Simulation summary

Formula; Space group; Case; expt.; Functional; Volume [Å^3/atom]
CoNi3Al4; P4/mmm; -; -; GGA-PBEsol; 12
siderite (FeCO3); -; -; volume = 9.75 Å³/atom (diffraction); SevenNet-l3i5 (machine-learned potential); 10
Mg2Zn3CdO6; Cm; under uniaxial strain of -3% in the [010] direction; -; GGA-PBEsol; 12
zinc-blende GaN; F-43m; -; GaN (P63mc): volume = 11.52 Å³/atom (diffraction); PBEsol+D3(BJ); 11
CuInF4; C2/m; -; -; GGA-PBEsol; 14
GeSi2P4; P21/m; (100) biaxial strain, ε = +2.4%; -; GGA-PBEsol; 22
ordered HgSe0.2Te0.8; I-4; -; -; GGA-PBE; 36
YScAl2N4; P2/m; -0.5% biaxial strain in the (001) plane; -; SevenNet-0 (machine-learned potential); 11
Pb2NbZrO6; Fm-3m; -; -; GGA-PBE; 14
Cu2TlSe2; I4/mmm; -; -; GGA-PBEsol; 20
ordered In1.5Ga0.5S3; R3; (0001) biaxial strain, ε = +1.5%; -; revTPSS; 22
Ag2In4Sn; I4mm; (100) biaxial strain, ε = +0.8%; -; GGA-PBEsol; 23
zinc-blende GaAs; F-43m; -; volume = 22.59 Å³/atom (diffraction); GGA-PBEsol; 23
gamma-InSe; R3m; -; -; PET-OMat-S+D3(BJ) (machine-learned potential); 29
W3Ag; P2/m; external pressure of 5 GPa; -; rev-vdW-DF2; 16
half-Heusler ScNiBi; F-43m; -; -; r²SCAN; 20
Fe2PtPd; Cmmm; external pressure of 2 GPa; -; GGA-PBEsol; 13
ordered AgTa0.5Nb0.5O3; R3; (0001) biaxial strain, ε = +1%; -; GGA-PBE; 13
Ru3Ir; Pmm2; (010) biaxial strain, ε = +0.75%; -; PET-MAD-S 1.6 (machine-learned potential); 14
AuIn; Cmmm; at 1.5 GPa; -; GGA-PBEsol; 20
Na2Bi2Se3S; Imm2; -; -; GGA-PBE; 26
LiBiHfPbO6; F-43m; at 9 GPa; -; GGA-PBEsol; 13
ordered Ba0.5Ca0.5TiO3; Fm-3m; -; -; PBEsol+U; 12
Ba2LaNbO6; C2/m; -; volume = 15.61 Å³/atom (300 K, diffraction); GGA-PBEsol; 16